Ba3InAs3 (Pnma): theory against experiment

Volume
- calculated, r2SCAN+rVV10: 33.28 Å³/atom
- calculated, r2SCAN: 34.03 Å³/atom
- expt.: 32.86 Å³/atom (diffraction)